PET-OMat-S (machine-learned potential) gives CSiSn2 (Pmn21, No. 31) a V/N of 19 Å3/atom.
DFT (PBEsol) predicts that the (010) surface of HfSiO4 (Cmmm) (9.8 Å film) has a surface energy σ of 1.5 J/m^2.
revPBE predicts that the (110) facet of As2Ga2ScTa (F222, No. 22) (4.4 Å thick layer) has a density of electronic states g(E) within roughly 0.2 eV on either side of the Fermi level of 0.424 states/eV per atom.
DFT (PBE) predicts that Nb_V in B6Ta2V (R-3m, No. 166) (sublattice concentration 1/4) has a cell length a of 5.332 Å, a cell parameter along the c axis of 9.802 Å, a ⟨d⟩ from the doped site to its 12 NNs of 2.441 Å and a ΔV/V (per-atom volumes) of 1.148 %.
WC gives neutral H_i in α-rhodium(III) oxide (40-site supercell) (remark: doubtful: the moment doesn't fit the electron count, so bands are partly filled on this k-mesh) a total magnetic moment per cell of 0.662 Bohr magnetons and a max. atomic spin moment ms of 0.325 Bohr magnetons.
DFT (PBE) gives the (11-20) facet of ordered In0.5Ga0.5N (P3m1, No. 156) (6.8 Å thick layer) an IP of 5.5 eV.
DFT-LDA gives ordered Sn0.5Si0.125Ge0.375O2 (Pmm2, No. 25) an average electron effective mass of 0.18 m0.
HSE06 hybrid DFT gives NbO5Ta (Amm2, No. 38) a theoretical band gap Eg of 3.0 eV.
HSE06@PBE gives a neutral O vacancy (next to 1 Ge) in Sn2GeSiO8 (I-4) (24-atom cell) a theoretical largest eigenvalue gap in the neighborhood of the Fermi level of 1.781 eV and a theoretical electronic gap between occupied and empty levels of 1.781 eV.
PBEsol+D3 gives a 2D slab of ordered In0.5Ga0.5S (R3m, No. 160) (2-layer stack) (remark: doubtful) an IP of 5.7 eV.
PBE+D3 predicts that the (110) facet of rutile-type silica (15.0 Å thick layer) has an IP of 7.9 eV. As measured, SiO2 (amorphous) has an ionisation energy of 9.4 eV.
DFT (PBE) gives neutral V_Ni in L12 MnNi3 (32-site supercell) an avg. 1NN radial relaxation around the defect (+ outward, − inward) of -0.020 Å and a largest displacement magnitude among host-lattice atoms of 0.070 Å.
DFT-LDA predicts that Cl3Cs2I3Sn (Fmm2, No. 42) has an average electron effective mass of 0.39 m0.
vdW-DF2 gives the (11-20) facet of CdMnTe2 (R3m, No. 160) (4.6 Å thick layer) (remark: not the ground state; doubtful: it includes the strain energy of another functional's geometry) a surface energy σ of 0.3 J/m^2.
PBE+D3 gives the (111) facet of In3Lu (Pm-3m, No. 221) (10.3 Å thick layer) (remark: doubtful: it includes the strain energy of another functional's geometry) a surface energy σ of 0.9 J/m^2.
DFT (PBE) gives the (100) surface of MoSi2-type Hf2Cu (I4/mmm) (7.8 Å film) a density of electronic states g(E) within roughly 0.2 eV on either side of the Fermi level of 1.001 states/eV per atom.
r2SCAN meta-GGA gives ordered Nb0.8Ta0.2W0.4Mo0.6 (Amm2, No. 38) an average distance from Ta to its 8 nearest neighbors of 2.803 Å.
r2SCAN meta-GGA gives the (11-20) facet of silver aluminum telluride (R-3m, No. 166) (8.2 Å thick layer) (remark: doubtful: it includes the strain energy of another functional's geometry) a surface energy σ of 0.1 J/m^2.
DFT (PBE) predicts that Sb_Sn in a sheet of HfMoS6Sn (sublattice concentration 1/4) has a work function φ of 5.6 eV.
WC predicts that the (001) facet of AlAu (Pnma, No. 62) (6.3 Å thick layer) has a density of electronic states g(E) within roughly 0.2 eV on either side of the Fermi level of 0.334 states/eV per atom.
DFT (PBE) predicts that the (110) surface of zinc-blende GaN (F-43m) (11.1 Å film) has an IP of 5.8 eV. In the lab, GaN (P63mc) shows an ionisation energy of 7.5 eV (p-type; sum of electron affinity and band gap).
DFT (PBEsol) gives the (001) surface of NaTl (Fd-3m) (5.8 Å film) a work function φ of 2.9 eV.
r2SCAN meta-GGA gives a slab cut parallel to the (11-20) plane of CTaTi (~9 Å thick, outermost Ta replaced by Al) a density of electronic states g(E) within roughly 0.2 eV on either side of the Fermi level of 0.478 states/eV per atom.
HSE06@PBE gives the (001) surface of scheelite SrWO4 (I41/a) (5.9 Å film) a theoretical band gap Eg of 6.4 eV.
Stillinger-Weber (force field) predicts that CdZn2SeTe2 (P3m1) has a bulk modulus B of 55 GPa.
DFT (PBE) gives neutral H_i in BiCaHg (F-43m, No. 216) (24-site supercell) a density of electronic states g(E) within roughly 0.4 eV on either side of the Fermi level of 0.489 states/eV per atom.
DFT (PBE) predicts that the (110) facet of lead telluride (Fm-3m, No. 225) (9.0 Å thick layer) has an IP of 4.6 eV. In the lab, PbTe (Fm-3m) shows an ionisation energy of 5 eV (photoemission threshold).
SevenNet-0 (machine-learned potential) predicts that GeO2 (P63/mmc) has a V/N of 21 Å3/atom. Experimentally, GeO2 (P42/mnm) has a volume of 9.23 Å³/atom (diffraction).
DFT (PBE) gives the (110) facet of Fe4Ni3 (C2/m, No. 12) (11.8 Å thick layer) a surface energy σ of 2.1 J/m^2.
DFT (PBE) gives neutral V_Ga (site 3 of 3) in AlGa3In2P6 (P1, No. 1) (24-site supercell) an avg. 1NN radial relaxation around the defect (+ outward, − inward) of -0.130 Å and a largest displacement magnitude among host-lattice atoms of 0.257 Å.
DFT (PBE) gives BS4V (I-4, No. 82) a theoretical band gap Eg of 0.6 eV.
HSE06@PBE predicts that the (010) facet of ordered In0.5Ga0.25Al0.25As (Cm, No. 8) (10.5 Å thick layer) has an E_vac − E_CBM of 4.0 eV.